Calculated properties

ordered CsNa1.5Li0.5As0.5P0.5 [Pm] by PET-OMat-S (machine-learned potential) (remark: without LO-TO splitting) => ω_max(Γ) 287 cm-1
ordered Cs0.5Rb0.5Li2As [Pmm2] by rSCAN => formation energy -0.7 eV per atom
CuKS [Cmcm] by HSE => calculated bandgap 1.6 eV
YNb2B6 [P6/mmm] by MACE-MPA-0 (machine-learned potential) => elastic stiffness c44 220.9 GPa, Hill-averaged Poisson ratio 0.194, polycrystalline P-wave velocity 9.251 km/s, polycrystalline shear wave velocity 5.699 km/s, Debye temperature from elastic constants 863.6 K
CdAg2SiSe4 [I-42m], ε_[001] = -1%, uniaxial by rMS-RPBEl => energy difference ΔE with respect to the unstrained lattice 0.270 meV per atom, uniaxial stress (+ tensile, − compressive) -0.284 GPa
Ti2HfSiO8 [Cmm2], under 1.5 GPa pressure by r2SCAN+D3(BJ)-ATM => atomic volume 10 Å³ per atom
Li3PSe4 [Pmn21] by GGA-PBEsol => lowest optical phonon frequency at Γ (imaginary shown as negative) 34.84 cm-1, direction-averaged optical dielectric constant 5.223, directionally averaged long-wavelength refractive index 2.285
ordered KSbS0.5Se1.5 [P1] by DD-PBE0 => calculated bandgap 2.4 eV
MnPtTe4 [P2/m] by rVV10 (remark: not the ground state) => lowest optical phonon frequency at Γ (imaginary shown as negative) 65.01 cm-1
SnAg2MgSe4 [I-4] by RS-DDH => calculated min. direct gap 1.281 eV
Mg2CaSb2 [P-3m1], under biaxial strain of +3% in the (0001) plane by GGA-PBEsol => lowest optical phonon frequency at Γ (imaginary shown as negative) 73.36 cm-1, orientation-averaged phonon thermal conductivity at 300 K 3.913 W m⁻¹ K⁻¹, lattice thermal conductivity perpendicular to the c axis at 300 K 4.003 W m⁻¹ K⁻¹, c-axis component of the lattice thermal conductivity tensor at 300 K 3.733 W m⁻¹ K⁻¹, isotopically pure lattice thermal conductivity κ_pure at 300 K, averaged over x, y and z 3.955 W m⁻¹ K⁻¹ [measured: unstrained Mg2CaSb2 (P-3m1): thermal conductivity 4.55 W/(m K) (polycrystal, 295 K, laser flash)]
Au2RuOs3Sc6 [I4mm] by PET-OMAD-S (machine-learned potential) => compression modulus 139 GPa
ordered CdSe0.2Te0.8 [R3m], under biaxial strain of -3% in the (0001) plane by HSE => calculated min. direct gap 1.156 eV, energy difference ΔE with respect to the unstrained lattice 14.82 meV per atom, average of the two in-plane principal stresses (tension taken as positive) -2.376 GPa [measured: unstrained CdSe0.2Te0.8 (alloy, F-43m): band gap 1.43 eV (photoluminescence)]
Bi2CaO6 [P-31m] by HSE => atomic volume 15 Å³ per atom
ordered Hf0.5Zr0.5O2 [Pmn21], ε_[100] = -3%, uniaxial by r²SCAN => a-axis lattice constant 3.233 Å, lattice constant b 5.601 Å, c-axis lattice parameter 6.535 Å, volumetric mass density 9.365 g/cc, mean distance to the closest neighbouring atom 2.146 Å, distance from hafnium to the closest atom in its first coordination shell 2.106 Å
Fe2CrCSn [P4/mmm], ε_[001] = +3%, uniaxial by GGA-PBEsol => magnetic moment per atom 0.5 μB per atom
AlInScN3 [P-3m1] by PET-OMAD-S (machine-learned potential) => compression modulus 201 GPa
MgO2 [Pa-3] by SCAN => calculated min. direct gap 4.714 eV [measured: MgO2 (Pa-3): optical gap 4.41 eV (nanostructure, UV-Vis absorption)]
Na2Pd3O4 [Immm] by LDA => calculated bandgap 0.3 eV
Y2La2O4TeSe [Amm2], under biaxial strain of +1% in the (001) plane by GGA-PBEsol => atomic volume 20 Å³ per atom
Zr2TaC3 [Immm] by r²SCAN => volumetric mass density 8.975 g/cc, mean distance to the closest neighbouring atom 2.284 Å, a-axis lattice constant 3.263 Å, lattice constant b 4.616 Å, c-axis lattice parameter 9.813 Å, average distance from the Ta site to its 6 nearest neighbors 2.276 Å
Cu3Au-type InPt3, under biaxial strain of +0.8% in the (111) plane by r2SCAN-L => atomic volume 17 Å³ per atom [measured: unstrained InPt3 (Pm-3m): volume 15.86 Å³/atom (diffraction)]
TiTeSe4 [C2/m] by rVV10 (remark: without LO-TO splitting) => ω_max(Γ) 238 cm-1
ordered Mg0.2Zn0.8Se0.4Te0.6 [R3m] by PET-MAD-S 1.6+D3(BJ) (machine-learned potential) => compression modulus 51 GPa